Calculated properties

1. sodium indate (R-3m, rhombohedral): PBEsol density 5.680 g/cm³, mean distance to the nearest neighbour 2.263 Å, lattice constant a 3.239 Å, lattice constant c 16.39 Å, mean distance from the In site to its 6 nearest neighbours 2.204 Å; vs measured: a = 3.235 Å (rhombohedral delafossite, hexagonal setting)
2. InAl2N3 (I-4m2): PBEsol density 4.872 g/cm³, mean distance to the nearest neighbour 1.947 Å, lattice constant a 3.233 Å, lattice constant c 13.74 Å, mean distance from the In site to its 4 nearest neighbours 2.131 Å
3. TaMoN2 (Imm2, orthorhombic): PBEsol density 12.33 g/cm³, mean distance to the nearest neighbour 2.170 Å, lattice constant a 2.902 Å, lattice constant b 5.675 Å, lattice constant c 4.987 Å, mean distance from the Mo site to its 6 nearest neighbours 2.194 Å
4. HfZrCAs (P4/mmm, tetragonal): PBEsol density 9.182 g/cm³, mean distance to the nearest neighbour 2.525 Å, lattice constant a 3.573 Å, lattice constant c 5.051 Å, mean distance from the As site to its 6 nearest neighbours 2.526 Å
5. ThCr2Si2-type BaPd2As2 (I4/mmm, tetragonal): r2SCAN density 7.765 g/cm³, mean distance to the nearest neighbour 2.753 Å, lattice constant a 4.494 Å, lattice constant c 10.59 Å, mean distance from the Ba site to its 16 nearest neighbours 3.471 Å; vs measured: a = 4.486, c = 10.315 Å (high-temperature form, ThCr2Si2 type)
6. HfTi2CN2 (P-3m1): PBEsol density 8.457 g/cm³, mean distance to the nearest neighbour 2.164 Å, lattice constant a 3.088 Å, lattice constant c 7.469 Å, mean distance from the Ti site to its 6 nearest neighbours 2.165 Å
7. Ir3Pt (P-6m2, hexagonal): PBEsol density 22.30 g/cm³, mean distance to the nearest neighbour 2.696 Å, lattice constant a 2.729 Å, lattice constant c 8.914 Å, mean distance from the Ir site to its 12 nearest neighbours 2.722 Å
8. half-Heusler lithium zinc arsenide, biaxially strained by -1% in the (001) plane: PBEsol density 4.871 g/cm³, mean distance to the nearest neighbour 2.536 Å, shortest distance from As to its first shell of neighbours 2.536 Å, longest distance from As to its first shell of neighbours 2.536 Å, strain normal to the (001) plane 0.653 %; vs measured: unstrained LiZnAs (zincblende, F-43m): density 4.58 g/cm³
9. potassium hexafluororuthenate(V) (R-3m, rhombohedral): PBEsol density 3.484 g/cm³, mean distance to the nearest neighbour 1.995 Å, lattice constant a 7.556 Å, lattice constant c 7.350 Å, mean distance from the Ru site to its 6 nearest neighbours 1.872 Å
10. ordered Ba0.5Ca0.5S (P4/mmm, tetragonal): PBEsol density 3.624 g/cm³, mean distance to the nearest neighbour 3.021 Å, mean distance from Ca to its 6 nearest neighbours 3.024 Å, mean distance from Ba to its 6 nearest neighbours 3.024 Å
11. MgGeO2 (R-3m, rhombohedral): r2SCAN density 4.745 g/cm³, mean distance to the nearest neighbour 2.190 Å, lattice constant a 3.123 Å, lattice constant c 16.03 Å, mean distance from the O site to its 6 nearest neighbours 2.249 Å
12. ScInAlN3 (P3m1, trigonal): PBEsol density 5.932 g/cm³, mean distance to the nearest neighbour 2.169 Å, lattice constant a 3.119 Å, lattice constant c 7.600 Å, mean distance from the Al site to its 6 nearest neighbours 2.118 Å
13. CsCl-type cobalt aluminide, biaxially strained by +0.8% in the (001) plane: PBEsol density 6.283 g/cm³, mean distance to the nearest neighbour 2.452 Å, shortest distance from Al to its first shell of neighbours 2.452 Å, longest distance from Al to its first shell of neighbours 2.452 Å, strain normal to the (001) plane -0.636 %; vs measured: unstrained CoAl (Pm-3m): density 6.07 g/cm³ (pycnometric)
14. half-Heusler MgNiSb (F-43m): PBEsol density 6.257 g/cm³, mean distance to the nearest neighbour 2.603 Å, lattice constant a 6.013 Å, mean distance from the Ni site to its 8 nearest neighbours 2.603 Å; vs measured: a = 6.048 Å (cubic fluorite-like)
15. ZrMoC (I4_1md, tetragonal): PBEsol density 7.644 g/cm³, mean distance to the nearest neighbour 2.083 Å, lattice constant a 4.426 Å, lattice constant c 8.836 Å, mean distance from the Zr site to its 3 nearest neighbours 2.211 Å
16. B2 osmium monosilicide: PBEsol density 14.29 g/cm³, mean distance to the nearest neighbour 2.545 Å, lattice constant a 2.938 Å, mean distance from the Os site to its 8 nearest neighbours 2.545 Å; vs measured: density 13.98 g/cm³ (CsCl type), a = 2.963 Å (CsCl type)
17. Ru4TiAl3 (Im-3m, cubic): r2SCAN density 8.163 g/cm³, mean distance to the nearest neighbour 2.602 Å, lattice constant a 6.008 Å, mean distance from Al to its 8 nearest neighbours 2.602 Å, mean distance from Ti to its 8 nearest neighbours 2.602 Å
18. TaMoC2 (P-3m1, trigonal): PBEsol density 11.47 g/cm³, mean distance to the nearest neighbour 2.217 Å, lattice constant a 2.978 Å, lattice constant c 5.672 Å, mean distance from the Mo site to its 6 nearest neighbours 2.205 Å
19. B2 ruthenium aluminide, biaxially strained by +2.4% in the (001) plane: PBEsol density 7.864 g/cm³, mean distance to the nearest neighbour 2.600 Å, shortest distance from Al to its first shell of neighbours 2.600 Å, longest distance from Al to its first shell of neighbours 2.600 Å, strain normal to the (001) plane -2.200 %; vs measured: unstrained RuAl (CsCl type (B2), Pm-3m): density 7.87 g/cm³ (theoretical density)
20. ordered Zn0.75Hg0.25S (P-43m, cubic): PBEsol density 5.273 g/cm³, mean distance to the nearest neighbour 2.357 Å, lattice constant a 5.488 Å, mean distance from Zn to its 4 nearest neighbours 2.335 Å, mean distance from Hg to its 4 nearest neighbours 2.512 Å
21. B2 TiOs (Pm-3m, cubic): PBEsol density 13.78 g/cm³, mean distance to the nearest neighbour 2.651 Å, lattice constant a 3.061 Å, mean distance from the Os site to its 8 nearest neighbours 2.651 Å; vs measured: a = 3.07 Å (CsCl type)
22. YLu3Ni4Sb4 (P-43m, cubic): PBEsol density 9.275 g/cm³, mean distance to the nearest neighbour 2.682 Å, lattice constant a 6.207 Å, mean distance from Lu to its 4 nearest neighbours 2.682 Å, mean distance from Y to its 4 nearest neighbours 2.706 Å
23. rock-salt potassium fluoride, biaxially strained by +1% in the (001) plane: PBEsol density 2.538 g/cm³, mean distance to the nearest neighbour 2.644 Å, shortest distance from K to its first shell of neighbours 2.644 Å, longest distance from K to its first shell of neighbours 2.681 Å, strain normal to the (001) plane -0.410 %; vs measured: unstrained KF (Fm-3m): density 2.5 g/cm³ (specific gravity)
24. LaSn2Pb (P4/mmm, tetragonal): PBEsol density 8.846 g/cm³, mean distance to the nearest neighbour 3.382 Å, lattice constant a 4.783 Å, lattice constant c 4.789 Å, mean distance from Pb to its 12 nearest neighbours 3.383 Å, mean distance from Sn to its 12 nearest neighbours 3.383 Å
25. ScYAl2N4 (P4mm, tetragonal): PBEsol density 4.645 g/cm³, mean distance to the nearest neighbour 1.997 Å, lattice constant a 3.193 Å, lattice constant c 8.551 Å, mean distance from the Y site to its 6 nearest neighbours 2.286 Å
26. LaB2C2 (P4/mbm, tetragonal): PBEsol density 5.410 g/cm³, mean distance to the nearest neighbour 1.787 Å, lattice constant a 5.382 Å, lattice constant c 3.911 Å, mean distance from the La site to its 16 nearest neighbours 2.835 Å; vs measured: a = 5.402, c = 3.959 Å (diffraction)
27. marcasite iron(II) disulfide: PBEsol density 5.103 g/cm³, mean distance to the nearest neighbour 2.195 Å, lattice constant a 4.370 Å, lattice constant b 5.338 Å, lattice constant c 3.347 Å, mean distance from the S site to its 3 nearest neighbours 2.206 Å; vs measured: density 4.87 g/cm³ (orthorhombic), a = 4.445, b = 5.425, c = 3.386 Å (diffraction, on the paper's own axes)
28. CaCu2Si2 (I4/mmm): PBEsol density 4.696 g/cm³, mean distance to the nearest neighbour 2.510 Å, lattice constant a 4.012 Å, lattice constant c 9.812 Å, mean distance from the Cu site to its 4 nearest neighbours 2.375 Å; vs measured: a = 4.04, c = 10 Å
29. AlWC2 (P-6m2): PBEsol density 8.518 g/cm³, mean distance to the nearest neighbour 2.022 Å, lattice constant a 3.502 Å, lattice constant c 4.310 Å, mean distance from the W site to its 4 nearest neighbours 2.055 Å
30. A-type scandia: PBEsol density 4.215 g/cm³, mean distance to the nearest neighbour 2.097 Å, lattice constant a 3.362 Å, lattice constant c 5.550 Å, mean distance from the Sc site to its 7 nearest neighbours 2.205 Å; vs measured: Sc2O3 (Ia-3): density 3.864 g/cm³ (powder, given as specific gravity)
31. CdIn2 (Fm-3m): PBEsol density 7.177 g/cm³, mean distance to the nearest neighbour 2.951 Å, lattice constant a 6.815 Å, mean distance from the Cd site to its 8 nearest neighbours 2.951 Å
32. alpha-tantalum metal, biaxially strained by +2% in the (001) plane: PBEsol density 16.74 g/cm³, mean distance to the nearest neighbour 2.858 Å, shortest distance from Ta to its first shell of neighbours 2.858 Å, longest distance from Ta to its first shell of neighbours 2.858 Å, strain normal to the (001) plane -2.392 %; vs measured: unstrained Ta (bcc, Im-3m): density 16.7 g/cm³ (293 K)